First-principles data

rhombohedral ordered CaS$_{0.5}$Te$_{0.5}$ [R3m] by WC -> volume per atom 35.9 A^3/atom
monoclinic Ta$_2$Se$_5$ [C2/m] by MACE-MPA-0 (machine-learned potential) (remark: doubtful: it relaxed to a cell whose proportions differ from the given one's by over 8%) -> volume per atom 35.9 A^3/atom
tetragonal Rb$_2$HfClBr$_5$ [I4mm] by r²SCAN -> volume per atom 33.7 A^3/atom
orthorhombic In$_4$S$_4$TeSe [Imm2] by GGA-PBEsol -> volume per atom 30.8 A^3/atom
rock-salt HfN [Fm-3m] by PBEsol+SOC -> volume per atom 11.4 A^3/atom [experiment: volume = 11.53 Å³/atom (diffraction)]
zinc-blende CdSe [F-43m], under biaxial strain of -2% in the (110) plane by HSE -> volume per atom 28.4 A^3/atom [experiment: unstrained CdSe (P63mc): volume = 28.05 Å³/atom (diffraction)]
Hf3TiCN3 [Pm-3m] by r2SCAN+SOC -> volume per atom 11.4 A^3/atom
rhombohedral TlPF$_6$ [R-3m] by PET-OMat-S (machine-learned potential) -> volume per atom 16.0 A^3/atom [experiment: TlPF6 (Pa-3): volume = 15.64 Å³/atom (diffraction)]
rhombohedral Hg$_4$ZnS$_2$Te$_3$ [R3m] by PET-MAD-S 1.6 (machine-learned potential) -> volume per atom 30.2 A^3/atom
SiTe [Cmc21] by r2SCAN+rVV10 -> volume per atom 28.7 A^3/atom
ZrFe4Au [F-43m], -0.5% biaxial strain in the (001) plane by GGA-PBEsol -> volume per atom 13.2 A^3/atom
VGa2F4 [I4/mmm] by MACE-MPA-0 (machine-learned potential) -> volume per atom 17.9 A^3/atom